formula, symmetry, theory, volume [Å³ per atom], observed
Cl2 Ga1 Hg2 S1, C2/m, HSEsol, 31.7, -
Ag1 Be2 Cu3, Imm2, r2SCAN meta-GGA, 11.3, -
ZnSnN2, Pmc21, r2SCAN+rVV10, 13.3, -
Ga4 Te11 Zn9, Pmm2, r2SCAN+rVV10, 28.1, -
Bi2 Hf1 O4 S1, P4/mmm, r2SCAN+rVV10, 14.7, -
Ag3 Ge5 P6, I4̄3m, r2SCAN+rVV10, 19.6, volume = 19.64 Å³/atom (diffraction)
La2SnO2S2, R-3m, r2SCAN meta-GGA, 21.4, -
Mg3 N7 Zr4, Cmmm, DFT (PBEsol), 11.3, -
Sc1 Ti1 Zr1, P6̄m2, r2SCAN+rVV10, 21.0, -
Ag1 Hg2 O4 P1, Pbam, r2SCAN meta-GGA, 15.6, volume = 15.33 Å³/atom (diffraction)
Li2NiHfO4, P2/c, r2SCAN+U, 9.7, -
ErTaRu2, Fm-3m, r2SCAN meta-GGA, 16.9, -